PBEsol gives Si2GeSn in Pmm2 (+4.5% biaxial strain in the (001) plane, other dimensions held) a softest optical mode frequency at q = 0 (negative if unstable) of 83.61 cm⁻¹.
PBEsol predicts that O8Si3Zr in Cmmm (remark: without LO-TO splitting) has a highest-frequency Γ mode without LO–TO splitting of 902 cm⁻¹.
sX-LDA gives HfMoNb in P3m1 a near-Fermi-level density of states (DOS, window half-width ≈ 0.2 eV) of 0.868 states/eV per atom and a Fermi velocity averaged over the Fermi surface of 4.498 10⁵ m/s.
LDA gives AgZnTaO4 in I-4 (remark: doubtful: it includes the strain energy of another functional's geometry) a formation energy per atom of -1.9 eV per atom.
r2SCAN gives AlBi3Ni12 in P4/mmm a near-Fermi-level density of states (DOS, window half-width ≈ 0.4 eV) of 0.732 states/eV per atom, a Voigt–Reuss–Hill shear modulus of 63.47 GPa, a VRH Young's modulus of 169.0 GPa, an elastic constant C11 of 246.6 GPa, an elastic constant C12 of 120.9 GPa and an elastic constant C13 of 136.6 GPa.
rev-vdW-DF2 predicts that F6NO2P in C2/m (+2% biaxial strain in the (001) plane) has a volume of 12 Å³/atom.
MACE-MPA-0 (machine-learned potential) gives Co8NbTiW2 in P3m1 a softest optical mode frequency at q = 0 (negative if unstable) of 66.91 cm⁻¹.
HSE06 predicts that CsSe4TlY2 in P-6m2 has a formation energy per atom of -1.8 eV per atom.
rVV10 gives Br6Cu2Rh in R-3 (remark: doubtful) a length of lattice vector c of 17.62 Å.
PBEsol gives Ga4AsBi3 in P-43m a volume of 29 Å³/atom.
PET-OMat-S (machine-learned potential) predicts that Co8Fe2Nb in C2/m (+3.6% shear strain between [010] and [100]) has an E(ε) − E(0) of 5.289 meV/atom and a shear stress of 4.062 GPa.
LDA+U predicts that cubic perovskite O3PbSn has a theoretical bandgap of 0.9 eV. In the lab, O3PbSn (Fd-3m) shows a band gap of 2.8 eV (powder, UV-vis diffuse reflectance).
MS-B86bl gives ordered Ba2.5Sr1.5CaZn in I4mm (I4mm order with 53% unlike pairs) (remark: doubtful: it includes the strain energy of another functional's geometry) a relative energy E_rel (reference: Imm2 ordering) of 9.330 meV/atom.
AM05 gives Mn2NiPd3 in C2/m (-2.4% uniaxial strain along [010], other dimensions held) a net magnetic moment μ of 1.5 μB per atom.
optB88-vdW gives In5SbTe9 in P31m a near-Fermi-level density of states (DOS, window half-width ≈ 0.4 eV) of 0.364 states/eV per atom.
TASK gives C20H10Cl8O4 in P-1 (remark: doubtful) an electron effective mass m* of 2.49 m0.
LDA predicts that CrIr6Ru2 in C2/m (+0.8% biaxial strain in the (001) plane) has a near-Fermi-level density of states (DOS, window half-width ≈ 0.2 eV) of 0.934 states/eV per atom.
MACE-MPA-0 (machine-learned potential) predicts that In2NbRu8Sc5 in P2/m has a softest optical mode frequency at q = 0 (negative if unstable) of 96.92 cm⁻¹.
r2SCAN+D3(BJ) gives F2O3Te2 in P-1 (+1.2% uniaxial strain along [100]) a maximum distance from Te to its first-shell neighbors of 2.461 Å and an avg. transverse strain εT of -0.306 %.
WC gives AlCrCu in I4mm (remark: not the ground state; doubtful) a near-Fermi-level density of states (DOS, window half-width ≈ 0.2 eV) of 0.773 states/eV per atom and a Fermi velocity averaged over the Fermi surface of 2.572 10⁵ m/s.
PBEsol predicts that CTGS (Ca3Ga3O14Si2Ta) has an electron effective mass m* of 0.63 m0.
LDA gives ordered In0.75Ga0.25As0.5Sb0.5 in Pmm2 (+0.5% uniaxial strain along [010]) a volume of 29 Å³/atom.
r2SCAN predicts that AlPt5 in Cmmm has an a-axis length of 3.901 Å, a b lattice parameter of 11.71 Å, a length of lattice vector c of 3.923 Å, a D_calc of 18.58 g/cc and an average distance from each atom to its closest neighbor of 2.713 Å.
PBEsol gives BaRu2Sb2 in I4/mmm a volume of 23 Å³/atom.
r2SCAN0 gives Ru2As3P in Pm (-2.4% biaxial strain in the (001) plane) a theoretical Eg (direct) of 2.437 eV.
r2SCAN predicts that GaNi2O6Sb in R3 has an electron effective mass m* of 0.32 m0.
MACE-MPA-0 (machine-learned potential) gives Na2YSbTe4 in P2/m a compression modulus of 24 GPa.
vdW-DF-cx gives GaInSe3TeZn in P1 (P1 order with 67% unlike pairs) a theoretical bandgap of 1.0 eV.
r2SCAN predicts that Bi2CoHf3Zr3 in P-62m (-0.5% biaxial strain in the (0001) plane) has an a-axis length of 7.804 Å, a length of lattice vector c of 3.664 Å, a D_calc of 11.05 g/cc, an average distance from each atom to its closest neighbor of 2.821 Å, a minimum distance from Bi to its nearest neighbors of 3.021 Å and a maximum distance from Bi to its first-shell neighbors of 3.078 Å.
PBEsol+DMFT predicts that NNiPtRu2 in P4/mmm (at 10 GPa) has a highest long-lived on-site d-electron moment in the paramagnetic (PM) phase of 0.214 μ_B, a max. instantaneous d moment of 1.589 μ_B and a mass enhancement m*/m of 1.358.
LDA (VWN) gives elpasolite CrCs2F6K an electron effective mass m* of 2.40 m0.
PBEsol predicts that CaGd3Se4 in Cmmm (remark: not the ground state) has a compression modulus of 70 GPa.